| Compound | Symmetry | Case | Method | Average volume per atom [A^3/atom] | measured |
|---|---|---|---|---|---|
| C3Si2 | I41/amd | - | HISS | 9.1 | - |
| AgKCsSb | Ama2, no. 40 | - | Hartree-Fock | 46.1 | - |
| ScCuSi | P63/mmc | - | GGA-PBEsol | 15.4 | - |
| SnNi₃N | Pm3̄m, no. 221 | biaxial ε∥ = +3%, (111) plane | optB88-vdW | 12.4 | - |
| HgCd₃STe₃ | Pm, no. 6 | external pressure of 6 GPa | Stillinger-Weber (force field) | 28.1 | - |
| SiSn | Pmma | at 2 GPa | r²SCAN | 26.2 | - |
| PdPtFeTa | I4̄m2, no. 119 | biaxial ε∥ = -1%, (001) plane | PET-OMat-S (machine-learned potential) | 14.8 | - |
| cubic CsO₄Cl | - | - | PBEsol+D3(BJ) | 19.1 | volume 21.01 Å³/atom (diffraction) |
| Zr₂Pt₂GePb | R3m, no. 160 | - | r²SCAN | 21.1 | - |
| YLaO₂ | R3̄m, no. 166 | - | MACE-MPA-0 (machine-learned potential) | 21.2 | - |
| MgRbN₃O₆ | R3, no. 146 | - | PBEsol+D3 | 12.2 | - |
| C15 NbCr2 | Fd-3m | - | PET-OMat-S (machine-learned potential) | 14.0 | volume 14.13 Å³/atom (diffraction) |
| Hf4SbAs3Bi4 | I4mm | - | optB88-vdW | 25.6 | - |
| 1T-SnSe₂ | P3̄m1, no. 164 | - | PET-MAD-S 1.6+D3(BJ) (machine-learned potential) | 26.1 | volume 25.64 Å³/atom (diffraction) |
| RuW₄ | I4/mmm, no. 139 | - | GGA-PBEsol | 15.3 | - |
| La₂SeSPo | Cm, no. 8 | - | r²SCAN | 32.7 | - |
| delta-PbRbI₃ | - | - | r²SCAN | 44.3 | - |
| AuSbS | Pmn2₁, no. 31 | - | GGA-PBEsol | 23.6 | - |
| CaGeO2S | P4mm | - | GGA-PBEsol | 14.7 | - |
| NiCu3 | Pm-3m | - | LDA | 10.7 | - |
| HfPdAgAl | F-43m | - | vdW-DF-cx | 16.7 | - |
| Heusler CuNi₂Sb | - | - | BEEF-vdW | 13.7 | - |
| Nb₅TaS₆ | P3̄1m, no. 162 | biaxial ε∥ = +1%, (0001) plane | r²SCAN | 15.7 | - |
| TiWAu | P-3m1 | - | LDA | 15.7 | - |